Calculated properties

[PBEsol] Ba3MoO6 [C2/m, monoclinic] (remark: without LO-TO splitting): highest zone-center phonon frequency = 747 cm-1
[r²SCAN] Li2GeMoN4 [I-4, tetragonal], (001) plane strained biaxially by +1% (remark: without LO-TO splitting): highest zone-center phonon frequency = 926 cm-1
[r²SCAN] MgZr3N [Pm-3m, cubic] (remark: without LO-TO splitting): highest zone-center phonon frequency = 519 cm-1
[HSE06] V5Zn [Cmmm, orthorhombic], cell parameters taken from V5Au (remark: without LO-TO splitting): highest zone-center phonon frequency = 310 cm-1
[PBEsol] CrTiCoSi [F-43m, cubic], cell parameters taken from CrMnCoSi (remark: without LO-TO splitting): highest zone-center phonon frequency = 379 cm-1
[r²SCAN+D3(BJ)-ATM] indium tantalate [Cmmm, orthorhombic], strained +3% in shear between [010] and [100] (remark: without LO-TO splitting): highest zone-center phonon frequency = 816 cm-1; vs experimental value: unstrained InTaO4 (P2/c): highest zone-centre phonon 829 cm⁻¹ (powder, Raman scattering)
[r²SCAN] K4Na2AsBi [P-6m2, hexagonal] (remark: without LO-TO splitting): highest zone-center phonon frequency = 168 cm-1
[r²SCAN] ordered Ba0.5Sr2.5MgAg2 [I4/mmm, tetragonal] (remark: without LO-TO splitting): highest zone-center phonon frequency = 163 cm-1
[r²SCAN+D3(BJ)] NaLaTiO4 [P4/nmm] (remark: without LO-TO splitting): highest zone-center phonon frequency = 923 cm-1
[PBEsol] Au2GaAlO4 [Pmma] (remark: without LO-TO splitting): highest zone-center phonon frequency = 712 cm-1
[PBEsol] YCuS2 [P2/m] (remark: without LO-TO splitting): highest zone-center phonon frequency = 337 cm-1
[HSE06] cubic CsO4Cl [F-43m] (remark: without LO-TO splitting): highest zone-center phonon frequency = 1111 cm-1
[PET-OMAD-S (machine-learned potential)] TiPtSi [Pnma, orthorhombic] (remark: without LO-TO splitting): highest zone-center phonon frequency = 435 cm-1
[r²SCAN] hexagonal Mn3Ge, uniaxial [0001] strain of -0.75% (remark: without LO-TO splitting): highest zone-center phonon frequency = 275 cm-1
[r²SCAN+D3(BJ)] Hf2TiSe4Te2 [P3m1, trigonal], strained +4.5% in shear between [11-20] and [0001] (remark: without LO-TO splitting): highest zone-center phonon frequency = 286 cm-1
[PET-OMAD-S (machine-learned potential)] barium triselenide [Pc, monoclinic] (remark: doubtful; without LO-TO splitting): highest zone-center phonon frequency = 255 cm-1
[AM05] WAl5 [R32, rhombohedral] (remark: without LO-TO splitting): highest zone-center phonon frequency = 420 cm-1
[PBEsol] GeSi2N4 [Fd-3m], at 5 GPa (remark: without LO-TO splitting): highest zone-center phonon frequency = 951 cm-1
[HSE06+D3(BJ)] AsS2 [C2/m, monoclinic] (remark: without LO-TO splitting): highest zone-center phonon frequency = 516 cm-1
[PBEsol] BaAu2Sn2 [I4/mmm, tetragonal], strained +1.5% in shear between [110] and [001] (remark: without LO-TO splitting): highest zone-center phonon frequency = 143 cm-1
[rVV10] AlSbSe3 [C2/m, monoclinic], cell parameters taken from AlAsSe3 (remark: without LO-TO splitting): highest zone-center phonon frequency = 363 cm-1
[r²SCAN] silver antimony telluride [Pnma, orthorhombic] (remark: without LO-TO splitting): highest zone-center phonon frequency = 174 cm-1
[HSE06] zinc metagermanate [Amm2, orthorhombic] (remark: without LO-TO splitting): highest zone-center phonon frequency = 863 cm-1
[PET-OMat-S (machine-learned potential)] Ta2CrRh9 [P-3m1, trigonal] (remark: without LO-TO splitting): highest zone-center phonon frequency = 246 cm-1